W2B (Pnma) / GGA-PBE / average volume per atom: 12.6 A^3/atom [observed: W2B (I4/mcm): volume 12.26 Å³/atom (diffraction)]
NaV2O5F (I212121, #24) / r²SCAN / average volume per atom: 13.8 A^3/atom
Cu2CdSiSe4 (I-4, #82) / HSEsol / average volume per atom: 22.0 A^3/atom
C2NS2Cl3 (P-1, #2) / PBE+D3 / average volume per atom: 20.4 A^3/atom [observed: C2NS2Cl3 (P212121): volume 20.88 Å³/atom (173 K, diffraction)]
AgFeOF2 (Ima2) / r2SCAN+U / average volume per atom: 12.1 A^3/atom
CsKPd (P63/mmc) / r²SCAN / average volume per atom: 37.1 A^3/atom
scandium vanadium oxide (Sc2V7O10) (P1, #1) / r2SCAN+U / average volume per atom: 10.6 A^3/atom
Ti2MnCo5B2 (P4/mbm) / GGA-PBE / average volume per atom: 10.6 A^3/atom